Calculated properties

KLiSe in P4/nmm / DFT (PBEsol) / cell volume per atom 24 A^3/atom; vs measured: volume 24.62 Å³/atom (diffraction)